DFT results

arsenopyrite-type RuSbTe by r2SCAN meta-GGA -> volume per atom 22.3 Å³/atom
SrAuSb [P6̄m2, hexagonal] by DFT (PBEsol) -> volume per atom 27.8 Å³/atom; vs observed: SrAuSb (P63/mmc): volume = 27.40 Å³/atom (diffraction)
LiHg2AlCl6 [P1] by DFT (PBEsol) -> volumetric mass density 4.01 g/cm^3
Cu₂MgSiSe₄ [I4̄, tetragonal] by the Wannier-Mott model (on r2SCAN's masses and permittivity) -> a_exc (Wannier-Mott) 28.1 angstrom, exciton binding energy Eb (Wannier–Mott model) 0.036 eV
LiSrTl₂ [Fm3̄m, cubic] by r2SCAN meta-GGA -> volumetric mass density 7.55 g/cm^3, formation energy with respect to competing phases 59 meV atom⁻¹, crystal binding energy relative to isolated atoms 2.23 eV per atom, electronic DOS g(EF) 0.39 per eV per atom
β-V₂O₅ by HSE06 hybrid DFT -> computed band gap Eg 2.92 eV; vs observed: V2O5 (Pmmn): optical gap = 2.31 eV (powder, diffuse reflectance)
Zr2Ag [I4/mmm] by r2SCAN meta-GGA -> ħω_p (r²SCAN) 3.85 eV, electrical resistivity of a square nanowire 8 nm wide at 300 K (r2SCAN) 41.7 μΩ cm, r2SCAN electron-phonon resistivity at 77 K in the Ziman approximation 5.11 μΩ cm, phonon-limited temperature coefficient of resistivity α (r2SCAN, 300 K) 0.35 % per K, electron transport lifetime τtr at 300 K (Drude model, r2SCAN) 12.4 fs, r2SCAN electrical resistivity anisotropy ratio (max/min) 1.29
BaIn₄Sn₄ [I4/mmm, tetragonal] by r2SCAN+rVV10 -> volumetric mass density 6.74 g/cm^3, formation energy with respect to competing phases 65 meV atom⁻¹, crystal binding energy relative to isolated atoms 3.19 eV per atom, electronic DOS g(EF) 0.23 per eV per atom
LiCaSb [Pnma, orthorhombic] by r2SCAN meta-GGA -> clamped-ion dielectric permittivity ε(∞) 9.02, min ω_opt(Γ) 67 cm-1, maximum phonon frequency ω_max at Γ (with NAC) 361 cm-1
Li2ScCuSb2 [P3m1] by r2SCAN meta-GGA -> formation enthalpy -0.69 eV per atom
In4Nb2O7 [P-3m1] by r2SCAN meta-GGA -> volumetric mass density 4.39 g/cm^3, formation energy with respect to competing phases 173 meV atom⁻¹, crystal binding energy relative to isolated atoms 5.15 eV per atom
KNb₄O₅F [P4/mmm, tetragonal] by r2SCAN meta-GGA -> α²F-weighted log-average phonon energy from r2SCAN 29.9 meV, λep⟨(ħω)²⟩ 300 meV²